Simulation summary

## trigonal ScAlTeO6 [P312], temperature: 300
Boltzmann equation in r2SCAN results
average lattice thermal conductivity at 300 K from the Boltzmann transport equation with r2SCAN: 14.52 W/m·K
smallest principal value of the lattice thermal conductivity tensor at 300 K from the Boltzmann transport equation with r²SCAN: 11.59 W/m·K
max-to-min anisotropy ratio of the phonon thermal conductivity at 300 K from r²SCAN BTE calculations: 1.38
average relative linewidth ⟨Γ/ω⟩ at 300 K from the r2SCAN phonon Boltzmann equation: 0.80 %
off-diagonal share of the lattice thermal conductivity at 300 K from r2SCAN Boltzmann transport: 1.00 %

## orthorhombic zinc beryllium oxide (Zn2BeO3) [Cmc21], temperature: 300
Boltzmann equation in r2SCAN results
average lattice thermal conductivity at 300 K from the Boltzmann transport equation with r2SCAN: 20.47 W/m·K
minimum over directions of the r2SCAN lattice thermal conductivity (LTC) at 300 K: 18.6 W/m·K
max-to-min anisotropy ratio of the phonon thermal conductivity at 300 K from r²SCAN BTE calculations: 1.18
average relative linewidth ⟨Γ/ω⟩ at 300 K from the r2SCAN phonon Boltzmann equation: 0.96 %
off-diagonal share of the lattice thermal conductivity at 300 K from r2SCAN Boltzmann transport: 1.13 %

## rhombohedral Ge3Si2As [R-3m], temperature: 300
Boltzmann equation in r2SCAN+D4 results
average lattice thermal conductivity at 300 K from the Boltzmann transport equation with r2SCAN: 38.11 W/m·K
mode-averaged phonon linewidth normalized by frequency at 300 K in r2SCAN with van der Waals corrections: 0.3 %
off-diagonal share of the lattice thermal conductivity at 300 K from r2SCAN Boltzmann transport: 1.01 %

## RaIn4Te7 [Pc], temperature: 300
Boltzmann equation in r2SCAN results
average lattice thermal conductivity at 300 K from the Boltzmann transport equation with r2SCAN: 0.23 W/m·K
smallest principal value of the lattice thermal conductivity tensor at 300 K from the Boltzmann transport equation with r²SCAN: 0.20 W/m·K
max-to-min anisotropy ratio of the phonon thermal conductivity at 300 K from r²SCAN BTE calculations: 1.41
mean fractional phonon linewidth ⟨Γ/ω⟩ at T = 300 K from r²SCAN: 4.3 %
proportion of the phonon thermal conductivity due to interband tunnelling at 300 K in r2SCAN: 41 %

## PbDyBi3Si3O13 [P3], temperature: 300
Boltzmann equation in r2SCAN results
average lattice thermal conductivity at 300 K from the Boltzmann transport equation with r2SCAN: 0.80 W/m·K
smallest principal value of the lattice thermal conductivity tensor at 300 K from the Boltzmann transport equation with r²SCAN: 0.71 W/m·K
max-to-min anisotropy ratio of the phonon thermal conductivity at 300 K from r²SCAN BTE calculations: 1.19
mean fractional phonon linewidth ⟨Γ/ω⟩ at T = 300 K from r²SCAN: 6.7 %
proportion of the phonon thermal conductivity due to interband tunnelling at 300 K in r2SCAN: 69 %

## cubic ruthenium hafnium silicide (Ru2HfSi) [Fm-3m], temperature: 300
Boltzmann equation in r2SCAN results
average lattice thermal conductivity at 300 K from the Boltzmann transport equation with r2SCAN: 16.18 W/m·K
smallest principal value of the lattice thermal conductivity tensor at 300 K from the Boltzmann transport equation with r²SCAN: 16.18 W/m·K
max-to-min anisotropy ratio of the phonon thermal conductivity at 300 K from r²SCAN BTE calculations: 1.00
average relative linewidth ⟨Γ/ω⟩ at 300 K from the r2SCAN phonon Boltzmann equation: 0.60 %
off-diagonal share of the lattice thermal conductivity at 300 K from r2SCAN Boltzmann transport: 1.00 %

## monoclinic BePO2N [P21], temperature: 300
Boltzmann equation in r2SCAN results
average lattice thermal conductivity at 300 K from the Boltzmann transport equation with r2SCAN: 58.71 W/m·K
minimum over directions of the r2SCAN lattice thermal conductivity (LTC) at 300 K: 48.6 W/m·K
max-to-min anisotropy ratio of the phonon thermal conductivity at 300 K from r²SCAN BTE calculations: 1.36
average relative linewidth ⟨Γ/ω⟩ at 300 K from the r2SCAN phonon Boltzmann equation: 0.40 %
off-diagonal share of the lattice thermal conductivity at 300 K from r2SCAN Boltzmann transport: 0.00 %

## rhombohedral AlSiCN [R3m], temperature: 300, grain: 20
Boltzmann equation in r2SCAN results
average lattice thermal conductivity at 300 K from the Boltzmann transport equation with r2SCAN: 258.96 W/m·K
smallest principal value of the lattice thermal conductivity tensor at 300 K from the Boltzmann transport equation with r²SCAN: 220.38 W/m·K
max-to-min anisotropy ratio of the phonon thermal conductivity at 300 K from r²SCAN BTE calculations: 1.26
average relative linewidth ⟨Γ/ω⟩ at 300 K from the r2SCAN phonon Boltzmann equation: 0.16 %
off-diagonal share of the lattice thermal conductivity at 300 K from r2SCAN Boltzmann transport: 0.21 %
r²SCAN κl,avg at T = 300 K and grain size d = 20 nm: 32.2 W/m·K

## monoclinic IrSiSe [P21/c], temperature: 300, grain: 20
Boltzmann equation in r2SCAN results
average lattice thermal conductivity at 300 K from the Boltzmann transport equation with r2SCAN: 24.58 W/m·K
smallest principal value of the lattice thermal conductivity tensor at 300 K from the Boltzmann transport equation with r²SCAN: 21.55 W/m·K
max-to-min anisotropy ratio of the phonon thermal conductivity at 300 K from r²SCAN BTE calculations: 1.27
average relative linewidth ⟨Γ/ω⟩ at 300 K from the r2SCAN phonon Boltzmann equation: 0.40 %
off-diagonal share of the lattice thermal conductivity at 300 K from r2SCAN Boltzmann transport: 0.32 %
r²SCAN κl,avg at T = 300 K and grain size d = 20 nm: 4.38 W/m·K

## La2Sn2O7 [Fd-3m], temperature: 300
Boltzmann equation in r2SCAN results
average lattice thermal conductivity at 300 K from the Boltzmann transport equation with r2SCAN: 7.06 W/m·K
minimum over directions of the r2SCAN lattice thermal conductivity (LTC) at 300 K: 7.10 W/m·K
max-to-min anisotropy ratio of the phonon thermal conductivity at 300 K from r²SCAN BTE calculations: 1.00
average relative linewidth ⟨Γ/ω⟩ at 300 K from the r2SCAN phonon Boltzmann equation: 2.20 %
off-diagonal share of the lattice thermal conductivity at 300 K from r2SCAN Boltzmann transport: 6.00 %

## triclinic rhodium iridium sulfide (Rh3IrS6) [P-1], temperature: 300
Boltzmann equation in r2SCAN+rVV10 results
average lattice thermal conductivity at 300 K from the Boltzmann transport equation with r2SCAN: 21.18 W/m·K
smallest principal value of the lattice thermal conductivity tensor at 300 K from the Boltzmann transport equation with r²SCAN: 17.47 W/m·K
max-to-min anisotropy ratio of the phonon thermal conductivity at 300 K from r²SCAN BTE calculations: 1.41
average relative linewidth ⟨Γ/ω⟩ at 300 K from the r2SCAN phonon Boltzmann equation: 0.36 %
off-diagonal share of the lattice thermal conductivity at 300 K from r2SCAN Boltzmann transport: 0.69 %

## hexagonal RaSiO3 [P63/mmc], temperature: 300
Boltzmann equation in r2SCAN results
average lattice thermal conductivity at 300 K from the Boltzmann transport equation with r2SCAN: 18.29 W/m·K
minimum over directions of the r2SCAN lattice thermal conductivity (LTC) at 300 K: 4.26 W/m·K
κph anisotropy (most conductive over least conductive direction) at T = 300 K in r2SCAN: 10.9
mean fractional phonon linewidth ⟨Γ/ω⟩ at T = 300 K from r²SCAN: 1.8 %
off-diagonal share of the lattice thermal conductivity at 300 K from r2SCAN Boltzmann transport: 1.69 %

## cubic tin arsenide (Sn3As4) [P-43m], temperature: 300
Boltzmann equation in r2SCAN results
average lattice thermal conductivity at 300 K from the Boltzmann transport equation with r2SCAN: 9.81 W/m·K
smallest principal value of the lattice thermal conductivity tensor at 300 K from the Boltzmann transport equation with r²SCAN: 9.81 W/m·K
max-to-min anisotropy ratio of the phonon thermal conductivity at 300 K from r²SCAN BTE calculations: 1.00
average relative linewidth ⟨Γ/ω⟩ at 300 K from the r2SCAN phonon Boltzmann equation: 0.46 %
off-diagonal share of the lattice thermal conductivity at 300 K from r2SCAN Boltzmann transport: 0.86 %

## rhombohedral calcium vanadium oxide (CaVO2) [R-3m], temperature: 300
Boltzmann equation in r2SCAN results
remark: without scattering by spins
average lattice thermal conductivity at 300 K from the Boltzmann transport equation with r2SCAN: 30.49 W/m·K
smallest principal value of the lattice thermal conductivity tensor at 300 K from the Boltzmann transport equation with r²SCAN: 27.93 W/m·K
max-to-min anisotropy ratio of the phonon thermal conductivity at 300 K from r²SCAN BTE calculations: 1.14

## orthorhombic RbSnGe2As3 [Pnma], temperature: 300
Boltzmann equation in r2SCAN results
average lattice thermal conductivity at 300 K from the Boltzmann transport equation with r2SCAN: 1.61 W/m·K
smallest principal value of the lattice thermal conductivity tensor at 300 K from the Boltzmann transport equation with r²SCAN: 0.33 W/m·K
max-to-min anisotropy ratio of the phonon thermal conductivity at 300 K from r²SCAN BTE calculations: 11.67
average relative linewidth ⟨Γ/ω⟩ at 300 K from the r2SCAN phonon Boltzmann equation: 1.29 %
off-diagonal share of the lattice thermal conductivity at 300 K from r2SCAN Boltzmann transport: 4.56 %

## In7As5S3 [P3m1]
Boltzmann equation in r2SCAN+rVV10 results
remark: without scattering by electrons; metallic, and in good metals electrons carry most of the heat; the lattice part leaves out scattering by electrons, so may be too high
average lattice thermal conductivity at 300 K from the Boltzmann transport equation with r2SCAN: 1.91 W/m·K
orientationally averaged lattice contribution to the thermal conductivity for a crystallite size of 50 nm at 300 K (vdW-corrected r2SCAN): 1.4 W/m·K

## wurtzite BeO [P63mc], temperature: 300, grain: 20
Boltzmann equation in r2SCAN results
average lattice thermal conductivity at 300 K from the Boltzmann transport equation with r2SCAN: 379.22 W/m·K
smallest principal value of the lattice thermal conductivity tensor at 300 K from the Boltzmann transport equation with r²SCAN: 376.24 W/m·K
max-to-min anisotropy ratio of the phonon thermal conductivity at 300 K from r²SCAN BTE calculations: 1.01
average relative linewidth ⟨Γ/ω⟩ at 300 K from the r2SCAN phonon Boltzmann equation: 0.18 %
off-diagonal share of the lattice thermal conductivity at 300 K from r2SCAN Boltzmann transport: 0.03 %
r²SCAN κl,avg at T = 300 K and grain size d = 20 nm: 55.8 W/m·K
expt.: thermal conductivity = 210 W/(m K) (300 K)

## tetragonal TlInSe2, temperature: 300
Boltzmann equation in r2SCAN+rVV10 results
average lattice thermal conductivity at 300 K from the Boltzmann transport equation with r2SCAN: 0.75 W/m·K
smallest principal value of the lattice thermal conductivity tensor at 300 K from the Boltzmann transport equation with r²SCAN: 0.39 W/m·K
max-to-min anisotropy ratio of the phonon thermal conductivity at 300 K from r²SCAN BTE calculations: 3.84
average relative linewidth ⟨Γ/ω⟩ at 300 K from the r2SCAN phonon Boltzmann equation: 6.10 %
off-diagonal share of the lattice thermal conductivity at 300 K from r2SCAN Boltzmann transport: 12.00 %

## monoclinic aluminum tin oxide (Al2SnO5) [Cm], temperature: 300, grain: 1
Boltzmann equation in r2SCAN results
average lattice thermal conductivity at 300 K from the Boltzmann transport equation with r2SCAN: 23.64 W/m·K
smallest principal value of the lattice thermal conductivity tensor at 300 K from the Boltzmann transport equation with r²SCAN: 11.96 W/m·K
max-to-min anisotropy ratio of the phonon thermal conductivity at 300 K from r²SCAN BTE calculations: 3.24
average relative linewidth ⟨Γ/ω⟩ at 300 K from the r2SCAN phonon Boltzmann equation: 0.97 %
off-diagonal share of the lattice thermal conductivity at 300 K from r2SCAN Boltzmann transport: 0.94 %
orientationally averaged lattice thermal conductivity κ_lat for 1 nm grains at 300 K from the Boltzmann transport equation with r2SCAN: 1.60 W/m·K

## orthorhombic AgGaTeS [Pna21], temperature: 300
Boltzmann equation in r2SCAN results
average lattice thermal conductivity at 300 K from the Boltzmann transport equation with r2SCAN: 0.97 W/m·K
smallest principal value of the lattice thermal conductivity tensor at 300 K from the Boltzmann transport equation with r²SCAN: 0.88 W/m·K
max-to-min anisotropy ratio of the phonon thermal conductivity at 300 K from r²SCAN BTE calculations: 1.22
average relative linewidth ⟨Γ/ω⟩ at 300 K from the r2SCAN phonon Boltzmann equation: 3.49 %
off-diagonal share of the lattice thermal conductivity at 300 K from r2SCAN Boltzmann transport: 10.13 %

## SnMo2O8 [C2], temperature: 300
Boltzmann equation in r2SCAN+rVV10 results
average lattice thermal conductivity at 300 K from the Boltzmann transport equation with r2SCAN: 5.37 W/m·K
vdW-corrected r2SCAN phonon thermal conductivity κph in the direction of poorest heat conduction at 300 K: 1.12 W/m·K
max-to-min anisotropy ratio of the phonon thermal conductivity at 300 K from r²SCAN BTE calculations: 6.90
mode-averaged phonon linewidth normalized by frequency at 300 K in r2SCAN with van der Waals corrections: 3.2 %
off-diagonal share of the lattice thermal conductivity at 300 K from r2SCAN Boltzmann transport: 9.00 %

## wurtzite InN [P63mc], temperature: 300, grain: 20
Boltzmann equation in r2SCAN+rVV10 results
remark: without scattering by electrons
average lattice thermal conductivity at 300 K from the Boltzmann transport equation with r2SCAN: 117.74 W/m·K
smallest principal value of the lattice thermal conductivity tensor at 300 K from the Boltzmann transport equation with r²SCAN: 113.36 W/m·K
max-to-min anisotropy ratio of the phonon thermal conductivity at 300 K from r²SCAN BTE calculations: 1.12
orientationally averaged lattice contribution to the thermal conductivity for a crystallite size of 20 nm at 300 K (vdW-corrected r2SCAN): 13.28 W/m·K
expt.: thermal conductivity = 120 W/(m K) (295 K)

## hexagonal bismuth tantalum sulfide (BiTa3S6) [P6322], temperature: 300
Boltzmann equation in r2SCAN results
remark: without scattering by electrons
average lattice thermal conductivity at 300 K from the Boltzmann transport equation with r2SCAN: 8.00 W/m·K
minimum over directions of the r2SCAN lattice thermal conductivity (LTC) at 300 K: 2.45 W/m·K
κph anisotropy (most conductive over least conductive direction) at T = 300 K in r2SCAN: 4.4

## tetragonal silver copper tantalum selenide (AgCu2TaSe4) [P-42m], temperature: 300
Boltzmann equation in r2SCAN results
average lattice thermal conductivity at 300 K from the Boltzmann transport equation with r2SCAN: 3.77 W/m·K
smallest principal value of the lattice thermal conductivity tensor at 300 K from the Boltzmann transport equation with r²SCAN: 2.81 W/m·K
max-to-min anisotropy ratio of the phonon thermal conductivity at 300 K from r²SCAN BTE calculations: 1.51
average relative linewidth ⟨Γ/ω⟩ at 300 K from the r2SCAN phonon Boltzmann equation: 1.92 %
off-diagonal share of the lattice thermal conductivity at 300 K from r2SCAN Boltzmann transport: 1.38 %

## Mg2HgCdS4 [I-42m], temperature: 300
Boltzmann equation in r2SCAN results
average lattice thermal conductivity at 300 K from the Boltzmann transport equation with r2SCAN: 3.85 W/m·K
minimum over directions of the r2SCAN lattice thermal conductivity (LTC) at 300 K: 2.05 W/m·K
κph anisotropy (most conductive over least conductive direction) at T = 300 K in r2SCAN: 2.3
mean fractional phonon linewidth ⟨Γ/ω⟩ at T = 300 K from r²SCAN: 2.2 %
off-diagonal share of the lattice thermal conductivity at 300 K from r2SCAN Boltzmann transport: 3.34 %

## monoclinic HgCd3Sb3As2P3 [P21]
Boltzmann equation in r2SCAN results
average lattice thermal conductivity at 300 K from the Boltzmann transport equation with r2SCAN: 2.46 W/m·K
smallest principal value of the lattice thermal conductivity tensor at 300 K from the Boltzmann transport equation with r²SCAN: 2.11 W/m·K
max-to-min anisotropy ratio of the phonon thermal conductivity at 300 K from r²SCAN BTE calculations: 1.27
average relative linewidth ⟨Γ/ω⟩ at 300 K from the r2SCAN phonon Boltzmann equation: 1.53 %
off-diagonal share of the lattice thermal conductivity at 300 K from r2SCAN Boltzmann transport: 3.19 %

## rhombohedral cobalt aluminum oxide (Co3AlO6) [R3], temperature: 300, grain: 20
Boltzmann equation in r2SCAN results
average lattice thermal conductivity at 300 K from the Boltzmann transport equation with r2SCAN: 61.92 W/m·K
smallest principal value of the lattice thermal conductivity tensor at 300 K from the Boltzmann transport equation with r²SCAN: 59.45 W/m·K
max-to-min anisotropy ratio of the phonon thermal conductivity at 300 K from r²SCAN BTE calculations: 1.12
average relative linewidth ⟨Γ/ω⟩ at 300 K from the r2SCAN phonon Boltzmann equation: 0.34 %
off-diagonal share of the lattice thermal conductivity at 300 K from r2SCAN Boltzmann transport: 0.21 %
r²SCAN κl,avg at T = 300 K and grain size d = 20 nm: 12.1 W/m·K

## monoclinic MgAl3SiN5 [P21], temperature: 300
Boltzmann equation in r2SCAN+rVV10 results
average lattice thermal conductivity at 300 K from the Boltzmann transport equation with r2SCAN: 107.67 W/m·K
vdW-corrected r2SCAN phonon thermal conductivity κph in the direction of poorest heat conduction at 300 K: 100.60 W/m·K
max-to-min anisotropy ratio of the phonon thermal conductivity at 300 K from r²SCAN BTE calculations: 1.17
average relative linewidth ⟨Γ/ω⟩ at 300 K from the r2SCAN phonon Boltzmann equation: 0.26 %
off-diagonal share of the lattice thermal conductivity at 300 K from r2SCAN Boltzmann transport: 0.74 %

## HgS [C2/c], temperature: 300
Boltzmann equation in r2SCAN+rVV10 results
average lattice thermal conductivity at 300 K from the Boltzmann transport equation with r2SCAN: 1.48 W/m·K
smallest principal value of the lattice thermal conductivity tensor at 300 K from the Boltzmann transport equation with r²SCAN: 0.76 W/m·K
max-to-min anisotropy ratio of the phonon thermal conductivity at 300 K from r²SCAN BTE calculations: 3.57
average relative linewidth ⟨Γ/ω⟩ at 300 K from the r2SCAN phonon Boltzmann equation: 5.89 %
off-diagonal share of the lattice thermal conductivity at 300 K from r2SCAN Boltzmann transport: 7.06 %

## Na2CaCrRe2B9P15 [Cm], temperature: 300
Boltzmann equation in r2SCAN results
average lattice thermal conductivity at 300 K from the Boltzmann transport equation with r2SCAN: 17.73 W/m·K
minimum over directions of the r2SCAN lattice thermal conductivity (LTC) at 300 K: 4.55 W/m·K
κph anisotropy (most conductive over least conductive direction) at T = 300 K in r2SCAN: 5.4
mean fractional phonon linewidth ⟨Γ/ω⟩ at T = 300 K from r²SCAN: 0.4 %
off-diagonal share of the lattice thermal conductivity at 300 K from r2SCAN Boltzmann transport: 2.26 %

## ScSbO4 [I-4m2], temperature: 300
Boltzmann equation in r2SCAN results
average lattice thermal conductivity at 300 K from the Boltzmann transport equation with r2SCAN: 23.00 W/m·K
smallest principal value of the lattice thermal conductivity tensor at 300 K from the Boltzmann transport equation with r²SCAN: 15.02 W/m·K
max-to-min anisotropy ratio of the phonon thermal conductivity at 300 K from r²SCAN BTE calculations: 1.80
average relative linewidth ⟨Γ/ω⟩ at 300 K from the r2SCAN phonon Boltzmann equation: 1.03 %
off-diagonal share of the lattice thermal conductivity at 300 K from r2SCAN Boltzmann transport: 0.75 %

## ZnBeTe2 [I-42d], temperature: 300
Boltzmann equation in r2SCAN results
average lattice thermal conductivity at 300 K from the Boltzmann transport equation with r2SCAN: 15.92 W/m·K
minimum over directions of the r2SCAN lattice thermal conductivity (LTC) at 300 K: 15.1 W/m·K
max-to-min anisotropy ratio of the phonon thermal conductivity at 300 K from r²SCAN BTE calculations: 1.08
average relative linewidth ⟨Γ/ω⟩ at 300 K from the r2SCAN phonon Boltzmann equation: 0.52 %
off-diagonal share of the lattice thermal conductivity at 300 K from r2SCAN Boltzmann transport: 0.92 %